At the GGA-PBEsol level, Ag2CuSn (Pmm2) (+0.5% uniaxial strain along [001]) shows a calculated energy band gap of 0.0 eV.
At the GGA-PBE level, wurtzite GaP (P63mc) (+0.5% uniaxial strain along [11-20]) shows a calculated energy band gap of 1.3 eV. Experimentally, GaP (P63mc) has a band gap of 2.19 eV (nanostructure, film, 10 K, photoluminescence excitation).
At the PET-MAD-S 1.6 (machine-learned potential) level, cubic ZrC shows a cell volume per atom of 13 A^3/atom. Experiment gives it a volume of 12.98 Å³/atom (298 K, diffraction).
At the PBE+D3 level, tetragonal ordered Ge0.9Si0.1 (I-4m2, no. 119) (+3.6% shear strain between [001] and [100]) (remark: without LO-TO splitting) shows a highest optical phonon frequency at Γ of 380 cm-1.
According to BLYP, orthorhombic Ta2O5 (Pmmn, no. 59) (on the lattice of V2O5) (remark: doubtful: it relaxed to a cell whose proportions differ from the given one's by over 8%) has a calculated energy band gap of 2.8 eV. In experiments on unstrained Ta2O5 (Amm2), the band gap is 4.0 eV (powder, diffuse reflectance).
At the GGA-PBE level, trigonal Pd5NiTe6 (P-3m1, no. 164) (on the lattice of Cr5NiTe6) shows an average DOS within approximately ±0.4 eV of the Fermi level of 0.596 states/eV per atom.
According to r²SCAN, AlB2-type ThAl2 (-1.2% uniaxial strain along [0001]) has a min. optical phonon freq. at Γ (imag. as negative) of 153.7 cm-1.
At the GGA-PBE level, Cu2FeGeS4 (I-42m) (+0.8% uniaxial strain along [001]) (remark: not the ground state) shows an average DOS within approximately ±0.2 eV of the Fermi level of 0.242 states/eV per atom, a spin polarisation of the electronic states near the Fermi level of -53.25 %, a largest local spin magnetic moment μ_spin of 2.994 μ_B, an energy difference ΔE with respect to the unstrained lattice of 0.229 meV atom⁻¹ and a stress along the uniaxial loading direction (positive for tension) of 0.466 GPa. When unstrained Cu2FeGeS4 (I-42m) is measured, the ordered moment is 3.5 μB (for Fe, 4.2 K, powder neutron diffraction).
According to GGA-PBE, cubic Ge3P4 (Fd-3m, no. 227) has a bulk modulus of 74 GPa.
At the GGA-PBE level, cubic LaTe (Fm-3m, no. 225) (on the lattice of LaSe) shows an avg. NN distance rNN of 3.052 angstrom and an average nearest-neighbor distance at the 6-coordinate Te site of 3.052 angstrom.
At the LDA level, BAl2Sb3 (P3m1) (remark: doubtful) shows an average DOS within approximately ±0.2 eV of the Fermi level of 0.034 states/eV per atom.
At the rev-vdW-DF2 level, trigonal CdGeSb2Te5 (P3m1, no. 156) (+2% biaxial strain in the (0001) plane) shows an out-of-plane strain normal to (0001) of -2.268 %.
According to GGA-PBE, La2ScAlO6 (P4/mmm) has a ρ of 6.014 g/cm^3, an avg. NN distance rNN of 2.089 angstrom, an a-axis lattice constant of 3.971 angstrom, a c lattice constant of 7.805 angstrom and an average nearest-neighbor distance at the 6-coordinate Sc site of 2.015 angstrom.
According to GGA-PBEsol, monoclinic MgGeO3 (C2/m, no. 12) (+2% biaxial strain in the (001) plane) has a conduction-band effective mass of 0.34 m0.
According to SevenNet-0 (machine-learned potential), H2HgSnO4 (Pmc21) (+2% biaxial strain in the (001) plane, other dimensions held) has an energy difference ΔE with respect to the unstrained lattice of 5.142 meV atom⁻¹ and an average in-plane stress (tensile positive) of 3.424 GPa.
At the rev-vdW-DF2 level, ZrGe4SiN8 (C2/m) shows a formation energy of -0.4 eV per atom.